Benchmark for KMn2O(HPO4)(PO4) (P21/m)

Volume
- measured: 12.00 Å³/atom (diffraction)
- calculated, r2SCAN+U: 12.15 Å³/atom